DFT results

## monoclinic Ge₃Sn₃Si₂ [Cm], +1.5% biaxial strain in (001), no Poisson relaxation
MACE-MPA-0 (machine-learned potential) results
E(ε) − E(0): 4.195 meV/atom
average in-plane stress (σxx + σyy)/2 (tensile > 0): 1.605 GPa

## ErSeI [Pmmn], +1% biaxial strain in the (001) plane, other dimensions held
HSE06+D3(BJ) results
remark: not the ground state; doubtful
calculated band gap: 2.92 eV

## cubic TaRhCoZn intermetallic [F-43m]
PBEsol results
a-axis lattice constant: 6.002 Å
ρ_calc: 12.54 g/cm³
⟨dNN⟩: 2.599 Å

## rhombohedral B₅PAs₄ [R3m]
r2SCAN results
electron effective mass: 0.30 mₑ

## beta-H₂NiO₂
HSE06 results
maximum site-projected spin moment: 1.732 Bohr magnetons
lab value: ordered moment = 2 μB (beta, brucite type, powder, for Ni, neutron diffraction)

## tetragonal TiPt₂Al intermetallic [P4/mmm], biaxially strained by -2% in the (001) plane
EAM (force field) results
remark: doubtful: it relaxed to a cell whose proportions differ from the given one's by over 8%; without LO-TO splitting
highest optical phonon frequency at Γ: 273 cm^-1

## MgCu4P2 [P42/mnm]
r2SCAN results
volume: 13.5 Å³/atom

## tetragonal platinum aluminum silicide (PtAl₄Si) [P4/mmm]
PET-OMat-S (machine-learned potential) results
remark: without LO-TO splitting
highest optical phonon frequency at Γ: 314 cm^-1

## In2AlPAs2 [P3m1], at 1.5 GPa
r2SCAN results
orientationally averaged effective hole mass (harmonic average): 0.189 mₑ

## triclinic C₁₄H₁₄N₄O₆ [P-1]
N12 results
calculated band gap: 2.11 eV

## monoclinic hafnium niobium nitride (Hf₃Nb₄N₇) [C2/m]
PBEsol results
remark: without LO-TO splitting
highest optical phonon frequency at Γ: 648 cm^-1

## trigonal manganese gallium selenide (Mn₂Ga₂Se₅) [P-3m1]
rVV10 results
remark: not the ground state
compression modulus: 38 GPa